compound	symmetry	system	theory	remark	atomic volume [Å³ per atom]	expt.
Hf2Zr2S5Se3	#6	-	r2SCAN+D3(BJ)	-	23.6	-
Li2HgSiS3Se	#8	Cm site ordering, fraction of unlike pairs = 67%	HSE06	-	21.4	-
Sr6AsP2At3	C2/c	-	HSE06	-	36.5	-
Sr3Lu2O5Te	P4/mmm	-	AM05	-	18.7	-
Mg7Sn	#187	-	SCAN	-	22.5	-
CoNiCu4Al4	#8	-	LDA	-	12.5	-
NdSH	#129	-	PBEsol	-	15.7	-
Zn4SnSiO8	#156	-	r²SCAN	-	11.5	-
Ga2Sc3N5	I4/mmm	-	HSE06	-	10.7	-
Fe2AlB2 MAB phase	-	-	PBEsol	-	8.9	volume 9.28 Å³/atom (diffraction)
sillimanite (Al2SiO5)	Pnma	-	r²SCAN	-	10.4	volume 10.38 Å³/atom (298 K, diffraction)
BaLuP2O8	#164	P = 2 GPa	r2SCAN+SOC	-	15.2	-
Na2O	#186	-	PBEsol	-	14.4	Na2O (Fm-3m): volume 14.25 Å³/atom (diffraction)
Ca4H6BrCl	C2/m	-3% uniaxial strain along [010]	r²SCAN	-	14.4	-
MgZn3S3Te	#156	-	PET-OMat-S (machine-learned potential)	-	23.2	-
UCuSb2	#129	-	HSE06	-	22.8	-
RhPt3	#221	(001)-plane biaxial strain: +2.4%	vdW-DF-cx	-	15.0	-
Ni2AuIn2	P3m1	at 8 GPa	r²SCAN	-	15.9	-
TaMoIr2Co4	#38	-	HSE06	doubtful: the cell isn't fully relaxed	13.7	-
MoRuSi	#187	-	PBEsol	-	13.7	-
RhCo6Pt	#187	-	r²SCAN	-	11.8	-
Co2In3Ni2	#160	-	SevenNet-l3i5 (machine-learned potential)	-	16.4	-
rock-salt PuSb	-	(001)-plane biaxial strain: +2.25%	LDA	-	29.5	unstrained PuSb (Fm-3m): volume 30.39 Å³/atom (diffraction)
BaCu2GeS4	#23	-	PBEsol	-	21.9	BaCu2GeS4 (P31): volume 21.65 Å³/atom (diffraction)